Calculations on tetragonal PbTiO3 [P4mm, no. 99] (biaxially strained by +1% in the (001) plane) with PBE yield a harmonic mean of the directional hole effective masses of 0.460 m_e.
Calculations on Cr2Fe2C [P4/mmm, no. 123] (+1% [001] uniaxial strain) with PBE (remark: doubtful) yield a ΔE vs. the undeformed cell of 1.590 meV atom⁻¹ and a uniaxial stress (tension positive) of 5.397 GPa.
Calculations on InGaAl2O6 [Cm, no. 8] ((010) in-plane biaxial strain of +4.5%, no out-of-plane cell relaxation) with PBE yield an electron band mass of 0.28 m_e.
With LDA, we obtain for HfRh3 [Pm-3m, no. 221] (pressure: 12 GPa) a theoretical E_gap of 0.00 eV. In experiments on HfRh3 (Cu3Au type, Pm-3m) at ambient pressure, the band gap is 0 eV (a metal, no gap).
With HSE06, we obtain for CdSiN2 [R3m, no. 160] (biaxially strained by +1% in the (0001) plane) a theoretical min. direct gap of 0.556 eV.
With HSE06@PBE, we obtain for Ge2SSe3 [C2] a theoretical E_gap of 2.61 eV.
With PBEsol, we obtain for MgNiZn [Imma, no. 74] an a of 4.913 Å, a length of lattice vector b of 5.067 Å, a length of lattice vector c of 6.771 Å, a density of 5.848 g/cm³, a mean nearest-neighbour distance of 2.558 Å and a shortest Zn–neighbor distance in the first coordination shell of 2.445 Å.
Calculations on CdHg4Te5 [I-4m2, no. 119] with Stillinger-Weber (force field) yield a lowest Γ-point phonon frequency excluding acoustic modes (imaginary reported as negative) of 30.51 cm-1.
With RPBE, we obtain for WMo [Cmmm, no. 65] (biaxially strained by -1.2% in the (001) plane) a density of electronic states g(E) within roughly 0.2 eV on either side of the Fermi level of 0.554 states/eV per atom and an average in-plane stress (tensile positive) of -5.881 GPa.
Calculations on monoclinic Cr3Se4 [C2/m, no. 12] with HSE06 yield a highest spin magnetic moment among all atomic sites of 3.463 μB. Experiment gives it an ordered moment of 3 μB (for Cr, 4.2 K, Cr II site).
With GW (G₀W₀@PBE), we obtain for zinc-blende GaAs (biaxially strained by -1% in the (110) plane) a theoretical min. direct gap of 1.066 eV. Experimentally, unstrained GaAs (sphalerite, F-43m) has a band gap of 1.42 eV (298 K).
Calculations on Cu2ScGaO4 [P-3m1, no. 164] with SevenNet-0 (machine-learned potential) yield a lowest Γ-point phonon frequency excluding acoustic modes (imaginary reported as negative) of 40.67 cm-1.
Calculations on LaMnSi2 [Cmcm, no. 63] (biaxially strained by -3% in the (100) plane) with PET-OMat-S (machine-learned potential) yield a ΔE vs. the undeformed cell of 20.47 meV atom⁻¹ and an average in-plane stress (tensile positive) of -6.165 GPa.
Calculations on CrPCl [P3m1, no. 156] with rev-vdW-DF2 yield a formation energy per atom of -0.39 eV atom⁻¹.
Calculations on zinc-blende InAs (biaxially strained by -2% in the (001) plane) with SevenNet-l3i5+D3(BJ) (machine-learned potential) yield a V/N of 28.1 Å^3/atom. Experiment gives unstrained InAs (F-43m) a volume of 27.79 Å³/atom (diffraction).
With vdW-DF2, we obtain for MnCoPtNi [Pmmm, no. 47] (biaxially strained by +4.5% in the (001) plane) a density of electronic states g(E) within roughly 0.2 eV on either side of the Fermi level of 1.125 states/eV per atom, a ⟨vF⟩ of 2.850 10⁵ m/s, a spin polarization around the Fermi energy of -61.93 %, a highest spin magnetic moment among all atomic sites of 3.758 μB, a ΔE vs. the undeformed cell of 20.88 meV atom⁻¹ and an average in-plane stress (tensile positive) of 4.644 GPa.